With DFT-PBE, we obtain for the (100) surface of Zn5Se4Te (space group I-4m2) (4.1 Å film) a theoretical smallest direct gap of 1.964 eV.

With HSE06@PBE, we obtain for a (001)-oriented AlN surface (space group Fm-3m) (film 10.1 angstroms in thickness) a theoretical smallest direct gap of 4.454 eV. Experiment gives AlN (F-43m) a smallest direct gap of 5.93 eV (film, spectroscopic ellipsometry).

Calculations on a (11-20)-oriented InGaAsBi surface (space group R3m) (film 8.8 angstroms in thickness) with HSE06+D4 yield a theoretical smallest direct gap of 1.098 eV.

Calculations on a (110)-oriented SnSeS surface (space group Imma) (film 5.4 angstroms in thickness) with DFT (r2SCAN) yield a theoretical smallest direct gap of 1.349 eV.

Calculations on Mg₂Ge₃O₈ (space group C2/m) with DFT (r2SCAN) yield a theoretical smallest direct gap of 4.381 eV.

With r²SCAN+D4, we obtain for a 2D sheet of Bi₃SbSeTe₅ (space group Pm) (number of layers: 1) a theoretical smallest direct gap of 1.323 eV.

Calculations on a 2D sheet of r-BN (space group R3m) (5L) with PBE0@PBE yield a theoretical smallest direct gap of 6.254 eV. Measurements on BN (hexagonal layered, P63/mmc) find a smallest direct gap of 6.36 eV (film, 300 K, photocurrent excitation spectroscopy).

With hybrid DFT (HSE06), we obtain for a (11-20)-oriented Pb₄SnTe₅ surface (space group R-3m) (film 9.1 angstroms in thickness) a theoretical smallest direct gap of 1.334 eV. As measured, Pb0.8Sn0.2Te (alloy, Fm-3m) has a band gap of 0.21 eV (300 K, p-type, near-surface region, from extrapolation of capacitance curve, electrolyte capacitance-voltage).

With DFT (LDA), we obtain for a (100)-oriented orthorhombic ZnSiN₂ surface (space group Pna2₁) (film 5.2 angstroms in thickness) a theoretical smallest direct gap of 2.610 eV.

With PBE+D3(BJ), we obtain for NaCl-type CaTe a theoretical smallest direct gap of 2.607 eV.

With DFT-PBE, we obtain for a (11-20)-oriented ordered In₀.₅Al₀.₅Sb surface (space group R3m) (film 11.2 angstroms in thickness) a theoretical smallest direct gap of 0.819 eV.

Calculations on a (010)-oriented wolframite-type ScTaO₄ surface (film 5.7 angstroms in thickness) with DFT (r2SCAN) yield a theoretical smallest direct gap of 4.591 eV.

Calculations on BiVO₄ (space group P4/nbm) with HSE06+D3(BJ) yield a theoretical smallest direct gap of 2.351 eV.

With HSE06@PBE, we obtain for the (100) surface of stishovite (SiO2) (space group P42/mnm) (10.6 Å film) a theoretical smallest direct gap of 6.518 eV. Measurements on bulk SiO2 (P42/mnm) find an optical gap of 8.75 eV (single crystal, 290 K, optical absorption threshold).

Calculations on a film, in (110) orientation, of GaN (approximately 10 Å thick, with In on the outermost Ga sites) with HSE06@PBE yield a theoretical smallest direct gap of 1.158 eV.

Calculations on M'-YTaO₄ (space group P2/c) with DFT-PBE yield a theoretical smallest direct gap of 4.450 eV. Experimentally, YTaO4 (C2/c) has a band gap of 5.0 eV (transmittance).

With hybrid DFT (HSE06), we obtain for a (10-11)-oriented SnSe₂ surface (space group P6₂22) (film 10.1 angstroms in thickness) (remark: doubtful: the cells may differ in a second way, such as a distortion that only some of them made, so their differences needn't come from the stated change) a theoretical smallest direct gap of 1.204 eV. Measurements on bulk SnSe2 (P-3m1) find a smallest direct gap of 1.62 eV (optical measurement).

Calculations on a film, in (100) orientation, of ZrO₂ (around 9 Å in thickness) with DFT-PBE yield a theoretical smallest direct gap of 3.043 eV.

With HSE06+D3(BJ), we obtain for a sheet of β-GaSe (space group P63/mmc) (3 layers) a theoretical smallest direct gap of 2.143 eV. In the lab, bulk GaSe (P63/mmc) shows a smallest direct gap of 1.97 eV (powder, diffuse reflectance).

With PBE+D3, we obtain for a (110)-oriented AlAs surface (film 18.1 angstroms in thickness) a theoretical smallest direct gap of 1.525 eV. Measurements on bulk AlAs (F-43m) find a smallest direct gap of 3.1 eV (300 K, at Gamma).

Calculations on a 2D sheet of GeBi₂Se₂Te₂ (space group R3m) (number of layers: 1) with DFT (LDA) yield a theoretical smallest direct gap of 0.588 eV.

Calculations on a 2D sheet of Bi₅SbTe₉ (space group Cm) (number of layers: 1) with HSE06@PBE yield a theoretical smallest direct gap of 1.628 eV.

With DFT (LDA), we obtain for a (001)-oriented Na₃AsS₄ surface (space group I-43m) (film 17.5 angstroms in thickness) a theoretical smallest direct gap of 1.487 eV.

With HSEsol, we obtain for YSc2In2N5 (space group C2/m) a theoretical smallest direct gap of 2.551 eV.